DFT results

With r2SCAN+rVV10, we obtain for ScLu$_{3}$Ge$_{4}$ in Cm (+2% biaxial strain in the (010) plane) a volume of 20.9 A^3/atom.
Calculations on ReKCsBr$_{6}$ in F-43m with DFT (PBEsol) (remark: not the ground state) yield a frequency of the lowest Γ-point optical mode (negative values denote imaginary frequencies) of 15.29 cm^-1.
Calculations on YGaN2 in R-3m with DFT (PBEsol) (remark: without LO-TO splitting) yield a highest optical phonon frequency at Γ of 585 cm^-1.
Calculations on W$_{3}$VTa$_{2}$ in P4/mmm with hybrid DFT (HSE06) yield a density of states N(E) averaged over approximately E$_{F}$ ± 0.2 eV of 0.627 states/eV per atom.
Calculations on Cu$_{3}$NiBa$_{2}$Si$_{2}$ in P3m1 with DFT (PBEsol) yield an elastic stiffness constant C$_{33}$ of 107.0 GPa, an elastic stiffness constant C$_{44}$ of 11.96 GPa and a ν$_{H}$ of 0.317.
With hybrid DFT (HSE06), we obtain for RhIrMoAl in Pmmm a density of states N(E) averaged over approximately E$_{F}$ ± 0.2 eV of 0.682 states/eV per atom, an average Fermi velocity of 4.224 10⁵ m/s, a VRH shear modulus G of 53.17 GPa, an E$_{VRH}$ of 149.5 GPa, a ν$_{H}$ of 0.406 and an isotropic aggregate V$_{P}$ of 5.243 km/s.
With rVV10, we obtain for C$_{8}$H$_{6}$BrN$_{3}$O$_{2}$ in P-1 (-2.4% biaxial strain in the (001) plane) a volume of 10.3 A^3/atom. When unstrained C8H6BrN3O2 (P-1) is measured, the volume is 11.27 Å³/atom (298 K, diffraction).
With DFT (r2SCAN), we obtain for La2SiO5 in C2/c (+3% biaxial strain in the (001) plane, other dimensions held) a frequency of the lowest Γ-point optical mode (negative values denote imaginary frequencies) of 58.62 cm^-1, a ⟨ε$_{∞}$⟩ of 3.289 and a direction-averaged n(0) of 1.813. Experiment gives unstrained La2SiO5 (P21/c) a refractive index of 1.855 (at 589 nm, middle principal value).
Calculations on Ir3RuO8 in R-3 with DFT (PBEsol) yield a formation energy per atom of -0.90 eV/atom.
Calculations on mu-Fe$_{7}$Nb$_{6}$ with DFT (PBEsol) yield a volume of 13.5 A^3/atom.
Calculations on ordered Sc$_{0.5}$Al$_{2.5}$BN$_{4}$ in P3m1 with DFT (PBEsol) yield a conduction-band effective mass of 0.83 m0.
With PBEsol+SOC, we obtain for Mn$_{2}$Sc in Fd-3m (remark: doubtful) a density of states N(E) averaged over approximately E$_{F}$ ± 0.2 eV of 1.277 states/eV per atom and a maximum local spin moment of 0.187 μ_B.